Computed values

cubic FeGe (iron germanide) (Pm-3m); hybrid DFT (HSE06); calculated band gap: 0.00 eV [experiment: FeGe (hexagonal kagome (CoSn type), P6/mmm): band gap 0 eV (metallic, no gap)]